As measured, Mo3Ru (Pm-3n) has a band gap of 0 eV (A15, a metal, no gap).
Task: estimate the HSE result for cubic Mo3Ru [Pm-3n].
Answer: computed band gap 0.0 eV

Task: estimate the HLE16 result for tetragonal Cs2TeCl4Br2 [I4/mmm].
Answer: computed band gap 2.7 eV

Task: estimate the HISS result for trigonal Sn2PtS3Se3 [P3m1] (ε_[0001] = -1.2%, uniaxial).
Answer: computed band gap 1.1 eV

Task: estimate the HSE result for tetragonal NbWAl [I4mm].
Answer: computed band gap 0.0 eV

Q: What does HSE give for monoclinic WOBr2I2 [C2/m] (remark: doubtful)?
A: The computed band gap is 0.3 eV.

Q: What does r²SCAN give for tetragonal TiSnO4 [I-4m2]?
A: The computed band gap is 2.8 eV.

Q: What does HSEsol give for tetragonal WNi3In2 [P4/mmm]?
A: The computed band gap is 0.0 eV.

Q: What does DFT-LDA give for trigonal Sc2Tl2SSe3 [P3m1]?
A: The computed band gap is 0.3 eV.

Task: estimate the r2SCAN+rVV10 result for tetragonal Ni2CuSn [I4/mmm].
Answer: computed band gap 0.0 eV

Task: estimate the r²SCAN result for rhombohedral SrThBr6 [R-3] (at the lattice parameters of SrThCl6).
Answer: computed band gap 4.5 eV

Q: What does BEEF-vdW give for monoclinic Ti3WAl4 [C2/m]?
A: The computed band gap is 0.0 eV.

In the lab, RuAl (Pm-3m) shows a band gap of 0 eV (metallic, no gap).
Q: What does HSE12s+SOC give for RuAl [I41/amd]?
A: The computed band gap is 0.0 eV.

When unstrained ScVO4 (I41/amd) is measured, the optical gap is 3.49 eV (77 K, lowest band of the luminescence excitation spectrum).
Q: What does r²SCAN give for scheelite-type ScVO4 [I41/a] (+1.5% biaxial strain in the (001) plane)?
A: The computed band gap is 2.8 eV.

Task: estimate the AM05 result for cubic Sr3InO [Pm-3m] (biaxial ε_∥ = -1%, (001) plane).
Answer: computed band gap 0.0 eV

Q: What does HSE give for rhombohedral ZnVN2 [R-3m] (at the lattice parameters of MgVN2)?
A: The computed band gap is 0.0 eV.

Q: What does HSE give for orthorhombic GaAl3P3N [Amm2]?
A: The computed band gap is 0.3 eV.

Q: What does HSE give for orthorhombic B2NP [Pmc2_1] (biaxial ε_∥ = +3.6%, (001) plane)?
A: The computed band gap is 1.8 eV.

When TiNi2Al (Fm-3m) is measured, the band gap is 0 eV (Heusler, a metal, no gap).
Q: What does WC give for TiNi2Al [Fm-3m]?
A: The computed band gap is 0.0 eV.

Task: estimate the HSE result for tetragonal KN3 [I4/mcm].
Answer: computed band gap 5.5 eV

Q: What does HSE give for β-KrF2 [P42/mnm] (at 2 GPa)?
A: The computed band gap is 4.6 eV.

Q: What does r2SCAN+SOC give for rhombohedral Hg4SSe2Te [R3m]?
A: The computed band gap is 0.0 eV.

Task: estimate the HSE result for tetragonal YHfZn4 [P4/mmm].
Answer: computed band gap 0.0 eV

Task: estimate the AM05 result for TaRu5Al4 [P4/mmm].
Answer: computed band gap 0.0 eV

Q: What does GGA-PBEsol give for rhombohedral LiCrSe2 [R3m]?
A: The computed band gap is 0.7 eV.